| formula | space group | system | theory | remark | result | observed |
|---|---|---|---|---|---|---|
| Cd₂MnS₃ | P3m1, no. 156 | - | r2SCAN meta-GGA | not the ground state | maximum site-projected spin moment 4.340 μ_B | - |
| Nb₃CN₂ | Amm2, no. 38 | (010) slab, film thickness 9.1 Å | r2SCAN meta-GGA | - | surface formation energy 3.25 J m⁻² | - |
| GeC₇ | P4̄3m, no. 215 | - | GFN1-xTB (tight binding) | - | computed E_gap 4.48 eV | - |
| Hf₃Zr₃CN₅ | Cm, no. 8 | v_Hf⁰ center (site 1 of 3), 36-atom cell, chemical potentials of the pure elements | MACE-MPA-0 (machine-learned potential) | - | formation energy 4.32 eV | - |
| antifluorite dimagnesium plumbide | - | - | DFT (PBE) | - | mean atomic volume 27.6 Å3/atom | volume = 26.62 Å³/atom (diffraction) |
| cubic barium metastannate | - | vanadium-on-Sn substitution, sublattice concentration 1/8 | DFT (PBEsol) | - | net spin magnetization integrated over the cell 0.916 μ_B; maximum site-projected spin moment 0.843 μ_B | - |
| elemental selenium | Pm3̄m, no. 221 | - | rev-vdW-DF2 | - | bulk modulus K 72 GPa | Se (P3121): bulk modulus = 9 GPa |
| ordered AlP₀.₅Sb₀.₅ | R3m, no. 160 | (112̄0) slab, film thickness 8.2 Å | r2SCAN meta-GGA | - | conduction band minimum below the vacuum level 4.24 eV | - |
| SiGe5N8 | Pm | - | PBEsol+D3 | - | computed widest band gap in the vicinity of the Fermi level 2.311 eV; computed HOMO-LUMO energy gap ΔE_HL 2.311 eV | - |
| TiPI | P3m1 | sheet, 3 layers | DFT-LDA | - | computed E_gap 0.00 eV | - |
| ordered Ge₀.₇₅Si₀.₂₅ | Imm2, no. 44 | (010) slab, 13.1 Å thick hydrogen-passivated film | r2SCAN meta-GGA | - | computed direct band gap 0.710 eV | - |
| IrCoPd₂As₂ | Pmn2₁, no. 31 | - | DFT (PBEsol) | - | DOS near E_F (about ±0.4 eV) 0.433 states/eV per atom | - |
| Na4ZrCO6 | C2 | (100) surface, 14.0 Å film | DFT-LDA | doubtful: it includes the strain energy of another functional's geometry | surface formation energy 0.51 J m⁻² | - |
| Al₇GaP₂As₆ | Imm2, no. 44 | - | DFT (PBEsol) | - | crystal density 3.592 g/cm3; mean nearest-neighbour (NN) spacing 2.416 Å; lattice parameter a 7.954 Å; lattice parameter b 7.956 Å; c lattice constant 11.25 Å; mean bond length at the Ga site for 4-fold coordination 2.434 Å | - |
| SnSSe | Cm, no. 8 | freestanding sheet, 1L | PET-OMat-S+D3(BJ) (machine-learned potential) | - | cleavage energy E_cl 0.33 J m⁻² | - |
| iron dichloride | R3̄m, no. 166 | - | r2SCAN meta-GGA | - | computed E_gap 0.00 eV | - |